Simulation summary

Calculations on WIr₂Ga [P4/mmm] with LDA yield a density of states within about 0.2 eV of the Fermi level of 0.370 states/eV per atom and a mean Fermi velocity of 6.520 10⁵ m/s.

With PET-MAD-S 1.6 (machine-learned potential), we obtain for a sheet of Zr3Se4Te2 [C2/m] (1 layer) (remark: doubtful: it includes the strain energy of another functional's geometry) a formation energy of -1.39 eV per atom.

With SevenNet-0 (machine-learned potential), we obtain for Zr4HfTaMo2C8 [C2/m] a formation energy of -0.64 eV per atom.

Calculations on a two-dimensional (2D) nanosheet of Mo₂ReS₄Se₂ [Cm] (1L nanosheet) with rev-vdW-DF2 yield a density of states within about 0.2 eV of the Fermi level of 0.776 states/eV per atom.

Calculations on a (100) surface slab of Zr₄PtCu (with a thickness of about 10 Å) with PBEsol yield a density of states within about 0.2 eV of the Fermi level of 1.145 states/eV per atom.

With rVV10, we obtain for a sheet of NbW4S10 [Cm] (2 layers) a density of states within about 0.2 eV of the Fermi level of 0.273 states/eV per atom.

Calculations on Ce₂S₃O [Pn-3m] with HSE06 yield a calculated band gap of 1.73 eV.

Calculations on neutral Cuᵢ in TiGaF₆ [R-3] (32-atom supercell, elemental reference states) with PET-OMat-S (machine-learned potential) yield a formation energy of 2.83 eV.

Calculations on the (11-20) surface plane of ZnSiO₃ (zinc metasilicate) [R3m] (slab thickness = 6.3 Å) with r2SCAN yield a surface energy of -0.20 J/m².

With SG4, we obtain for Ca₄Se₃ (10-11) [R-3m] (slab thickness = 10.6 Å) (remark: doubtful: it includes the strain energy of another functional's geometry) a surface energy of 0.91 J/m².

Calculations on neutral Vac_Fe in Hf₂FeIr [P4/mmm] (32-atom supercell, elemental reference states) with PBEsol yield a formation energy of 0.83 eV.

Calculations on Sb_P in Y₄PSe₂S [P2/m] (1 out of 4) with PBEsol yield a density of states within about 0.4 eV of the Fermi level of 0.386 states/eV per atom.

With HSE06, we obtain for the (10-10) surface of Sr2Ni3 [P-3m1] (7.0 Å film) (remark: doubtful: it includes the strain energy of another functional's geometry) a surface energy of 0.70 J/m².

Calculations on Y₂Mn₂Ga₂B [C2/m] with PBEsol yield a density of states within about 0.4 eV of the Fermi level of 0.628 states/eV per atom, a shear modulus (Hill average) of 60.83 GPa, a Young's modulus (Hill average) of 156.0 GPa, a Poisson's ratio (Hill average) of 0.282, a longitudinal speed of sound in a polycrystal of 5.596 km/s and a transverse speed of sound in a polycrystal of 3.084 km/s.

Calculations on a (0001) surface slab of CrAl₃ (with a thickness of about 9 Å) with LDA yield a density of states within about 0.2 eV of the Fermi level of 0.552 states/eV per atom, a spin polarisation near the Fermi level of 14.49 % and a largest spin moment on one atom of 1.978 μB.

With rVV10, we obtain for Te_Se in 2H β-gallium selenide (1 out of 16) a calculated widest gap near the Fermi level of 0.333 eV and a calculated gap between filled and empty levels of 0.333 eV. When undoped GaSe (P63/mmc) is measured, the band gap is 2.0 eV.

Calculations on neutral Hᵢ in UBiTe [P4/nmm] (24 atoms per supercell) with HSE06 yield a net spin moment of the cell of 21.8 μB and a largest spin moment on one atom of 2.720 μB.

With HISS, we obtain for BaMg₂AgZn (100) [I4mm] (slab thickness = 6.8 Å) (remark: doubtful: it includes the strain energy of another functional's geometry) a surface energy of 0.64 J/m².

With BEEF-vdW, we obtain for Au_Cu in Nb₅Cu₄Si₄ [I4/m] (Au doping level: 12.5%) a density of states within about 0.4 eV of the Fermi level of 0.357 states/eV per atom.

With WC, we obtain for the (100) surface of MoCr3Rh4 [I4/mmm] (9.3 Å film) (remark: not the ground state; doubtful: it includes the strain energy of another functional's geometry) a surface energy of 2.88 J/m².

Calculations on Ti3Ir2In3 [P-62m] with HSE06 yield a density of states within about 0.4 eV of the Fermi level of 0.235 states/eV per atom.

Calculations on Cu₂Zn₃ (100) [Fdd2] (slab thickness = 6.5 Å) with r2SCAN (remark: doubtful: the cells may differ in a second way, such as a distortion that only some of them made, so their differences needn't come from the stated change) yield a mean distance to the nearest neighbour of 2.444 Å, a distance between the film's outermost nuclei of 4.687 Å and a shortest distance between two atoms of 2.421 Å.

With PBEsol, we obtain for neutral Br_Os in cubic potassium hexabromoosmate (36-atom supercell, elemental reference states) (remark: doubtful: the cell's symmetry or starting geometry may have kept it from a lower structure) a formation energy of 2.51 eV.

With HSE06, we obtain for TiNbMo₂N₄ (11-20) [P-6m2] (slab thickness = 7.1 Å) (remark: doubtful: it includes the strain energy of another functional's geometry) a surface energy of 2.75 J/m².